compound	symmetry	case	theory	remark	result	experimental value
GaAs containing 10^19.12 Be atoms/cm³, grown at 900 °C and anion richness 0.38 (0 = anion-poor, 1 = anion-rich)	-	-	VASP (PBEsol with hybrid band edges)	-	log10 hole carrier concentration (cm-3) 19.12; log10 of the compensating charge concentration in cm⁻³ 15.25; log10 of the solubility limit in cm⁻³ 20.02; supersaturation of the dopant -0.419 eV	-
20 µm of 2H-BN, doped to 4e15 cm⁻³	-	-	DFT (PBEsol)	-	formation energy with respect to the binary compounds 16.4 meV per atom	-
tetragonal Ca2LaSiN(0 0 1) surface	P4/mmm, no. 123	-	r2SCAN+rVV10	-	surface formation energy 1.1 J/m²	-
10 nm of TiN with Σ5(210) boundaries lined with Mg	-	-	DFT (PBE)	-	solution energy of copper 0.930 eV; activation energy for copper migration 1.05 eV; specific grain-boundary energy 1.49 J/m²	-
SiC: 4H-SiC with 1 C, 1 O and 1 P added, in charge state −1, structure b5e0f6	-	-	our DFT code (PBEsol)	-	energy referenced to the starting point -0.25 eV	-
half-Heusler MgPtSb(1 1 0) surface	-	-	r2SCAN+rVV10	-	surface formation energy 1.2 J/m²	-
BaNiSi	Pnma	(001) surface, no spin	r2SCAN meta-GGA	-	workfunction 2.1 eV	-
trigonal EuCd2As2	P-3m1, no. 164	-	r2SCAN+rVV10	the magnetic order is undecided	net magnetization 1.4 μB/atom	saturation moment per atom 1.4 μB (trigonal layered, 4 K, magnetometry)
cubic LaRh3B(1 1 0) surface	Pm-3m, no. 221	-	r2SCAN+rVV10	-	surface formation energy 2.2 J/m²	-
tetragonal CdZnSe2	P-4m2, no. 115	-	r2SCAN+rVV10	-	cell volume per atom 24 Å3/atom	-
tetragonal TbSc2Ni3Sb3	I-4m2, no. 119	-	DFT (PBEsol)	-	cell volume per atom 19 Å3/atom	-
titanite-type CaAlTaO5	-	-	r2SCAN meta-GGA	-	cell volume per atom 13 Å3/atom	CaAlTaO5 (P21/c): volume 12.47 Å³/atom (170 K, diffraction)